Experiment gives Bi2OS2 (P4/nmm) an optical gap of 0.99 eV (from a Tauc plot that assumes a direct transition, at an unstated temperature, by diffuse reflectance, on a powder). With HSE06+D3, we obtain for Bi2OS2 [P4/nmm] (-2.25% biaxial strain in the (001) plane) a calculated energy gap of 1.34 eV.
Calculations on cubic Mo2CrMn [#225] with r2SCAN meta-GGA yield an atomic volume of 13.3 A^3/atom.
With HSE06 hybrid DFT, we obtain for tetragonal Zr2Ir3CuSi4 [#115] a ΔEf of -0.91 eV/atom.
With evGW0@r2SCAN, we obtain for Sr3MoO6 [C2/m] a calculated energy gap of 4.22 eV.
Calculations on triclinic Nb3VO10 [#1] (+1.6% biaxial strain in the (001) plane) with DFT (PBEsol) yield a calculated energy gap of 2.02 eV.
With mBEEF, we obtain for triclinic Y6PbGe3Si4 [#1] (-1.5% biaxial strain in the (001) plane) a density of states within about 0.4 eV of the Fermi energy of 0.397 states/eV per atom.
Calculations on rhombohedral Cd6HgSe7 [#160] with r2SCAN meta-GGA yield a density of 5.836 g/cm³, a mean nearest-neighbor separation of 2.660 Å, a unit-cell parameter a of 4.347 Å, a cell parameter along the c axis of 74.47 Å and a mean Se-site bond distance (CN = 4) of 2.661 Å.
With DFT (PBEsol), we obtain for TiMo7 [Cmmm] (-2% biaxial strain in the (100) plane) an atomic volume of 15.0 A^3/atom.
With PET-OMat-S (machine-learned potential), we obtain for Co2AgPd [P21/m] a bulk modulus B0 of 138 GPa.
Calculations on CaSnCl4 [C2/m] (on the lattice of CaSnBr4) with r2SCAN+rVV10 yield an average electron effective mass of 1.02 m0.
Calculations on SnSi7C2 [Cm] with PET-OMat-S (machine-learned potential) yield an atomic volume of 17.2 A^3/atom.
Measurements on SiC (P63mc) find a volume of 10.34 Å³/atom (8-layer polytype, diffraction). Calculations on 8H-SiC with DFT (PBEsol) yield an atomic volume of 10.4 A^3/atom.